First-principles data

2H-tantalum disulfide by RPA@r²SCAN -> energy relative to the R-3m phase -36.24 meV atom⁻¹
MnCoHfSi2 (I-4m2) by DFT (PBEsol) -> elastic stiffness constant C33 294.4 GPa, elastic stiffness constant C44 98.98 GPa, Poisson's ratio (Voigt–Reuss–Hill average) 0.312, longitudinal wave velocity of the polycrystalline aggregate 6.012 km/s, aggregate shear-wave velocity V_S 3.141 km/s, θ_D^el 440.7 K
SnTaHfSe6 (P3m1) by r²SCAN+D3(BJ) -> cell volume per atom 24.4 Å³/atom
IrMgF6 (R-3) by DFT-LDA -> cell volume per atom 11.0 Å³/atom
ZrCaPI (R3m) by RPA@r²SCAN -> formation energy from the elements -1.17 eV atom⁻¹
AuCu2Li (I-4m2) by HSE06 hybrid DFT (remark: without LO-TO splitting) -> maximum zone-center phonon frequency (no LO-TO splitting) 382 cm-1
InZnAgTe3 (Cm) by MACE-MPA-0 (machine-learned potential) (remark: without LO-TO splitting) -> maximum zone-center phonon frequency (no LO-TO splitting) 172 cm-1
AlWO4 (P2_1/c) by DFT (PBEsol) -> DOS within ~0.4 eV of E_F 0.465 states/eV per atom
C32H16B2Co2O8 (P-1), +3.6% uniaxial strain along [100], other dimensions held by rVV10 -> calculated minimum direct energy gap 1.658 eV
Al7Cu6Co (P2/m) by r2SCAN meta-GGA -> cell volume per atom 12.6 Å³/atom
ordered Ge1.5Si0.5C (Imm2), at 5 gigapascals by HSE06 hybrid DFT -> calculated E_g 0.00 eV
InCoFe (I4mm) by r2SCAN meta-GGA -> wavenumber of the lowest-lying optical phonon at the Brillouin zone centre (negative if imaginary) 141.3 cm-1
NaYIn2Br6 (R3) by HSE06 hybrid DFT -> cell volume per atom 35.6 Å³/atom
Cs2Cd2SbBi (P4mm) by DFT (PBEsol) -> formation energy from the elements -0.38 eV atom⁻¹
In2Cu2AgAu (P3m1) by PBEsol+SOC -> DOS within ~0.2 eV of E_F 0.246 states/eV per atom
Bi2SbTe3 (P-3m1), uniaxial strain ∥ [0001]: -1.5% by PET-OMat-S+D3(BJ) (machine-learned potential) -> elastic strain energy 0.464 meV atom⁻¹, stress along the uniaxial loading direction (positive for tension) -0.311 GPa
C14H24N2NiO15P4 (C2/c), at 4 gigapascals by r²SCAN+rVV10 -> wavenumber of the lowest-lying optical phonon at the Brillouin zone centre (negative if imaginary) 36.65 cm-1
MgCdS2 (Pmn21) by r2SCAN meta-GGA -> energy per atom referenced to the Pmc21 atomic arrangement 1.477 meV atom⁻¹
Pb2TiO4 (I4/mmm), on the lattice of Ca2TiO4 by DFT-LDA -> calculated E_g 0.86 eV
V2MoC (Cmcm) by MACE-MPA-0 (machine-learned potential) -> B_0 251 GPa
Bi2GeO5 (Cmc2_1), (001) biaxial strain, ε = +1.5% by r2SCAN meta-GGA -> cell volume per atom 15.0 Å³/atom; vs lab value: unstrained Bi2GeO5 (Cmc21): volume 14.46 Å³/atom (diffraction)
ordered Zn0.75Hg0.25S0.25Se0.75 (Pm) by Stillinger-Weber (force field) -> wavenumber of the lowest-lying optical phonon at the Brillouin zone centre (negative if imaginary) 62.84 cm-1
ordered In0.5Al1.5NP (Cmm2), same cell size and shape as InAl3N2As2 by DFT (PBEsol) -> average nearest-neighbor distance 2.112 angstrom, average P-site bond length (4 nearest neighbors) 2.449 angstrom
Hf4CoNi3Ge4 (I-42m), +2% biaxial strain in the (001) plane by r2SCAN meta-GGA -> cell volume per atom 15.6 Å³/atom
Al6P3AsSb2 (P3m1), same cell size and shape as Ga6P3AsSb2 by DFT (PBEsol) -> shear modulus (VRH average) 37.25 GPa, VRH Young's modulus 95.76 GPa, elastic stiffness constant C11 130.7 GPa, elastic stiffness constant C12 48.29 GPa, elastic stiffness constant C13 41.91 GPa, elastic stiffness constant C33 144.4 GPa
Ca2V3O8 (C2/m) by r2SCAN meta-GGA -> cell volume per atom 12.0 Å³/atom
Al3Zn3Mn2 (Pmmm) by DFT (PBEsol) -> formation energy from the elements -0.14 eV atom⁻¹
mercurous iodide (Pm-3m), at 0.5 gigapascals by DFT (PBEsol) (remark: doubtful: it includes the strain energy of another functional's geometry) -> relative enthalpy ΔH vs. the I4/mmm polymorph 234.8 meV atom⁻¹
SnAg2MgTe4 (Aem2) by SCAN (remark: doubtful: it includes the strain energy of another functional's geometry) -> formation energy from the elements -0.32 eV atom⁻¹
Rh2Cr2C (R-3m) by LAK -> calculated E_g 0.00 eV
CdPdPtGe2 (I-4m2) by r2SCAN meta-GGA -> ρ 10.10 g cm⁻³, average nearest-neighbor distance 2.602 angstrom, lattice parameter a 4.450 angstrom, unit-cell edge length c 9.289 angstrom, average Cd-site bond length (16 nearest neighbors) 3.293 angstrom
carbon dioxide (Pbcn) by MACE-MPA-0 (machine-learned potential) (remark: doubtful: it includes the strain energy of another functional's geometry) -> energy relative to the Pa-3 phase -0.95 meV atom⁻¹